Calculated properties

## Cs12K3Au4 in Im-3m, pH: 7
a Pourbaix diagram (r2SCAN, with tabulated energies of ions and oxides) results
Pourbaix decomposition energy at pH 7 and 1.23 V: 3.16 eV atom⁻¹
dissolved plus gaseous atom fraction on an O- and H-free basis (pH = 7, E = 1.23 V): 79 %
volume ratio of oxygen-containing solid products to the parent phase at pH 7 and 1.23 V: 0.0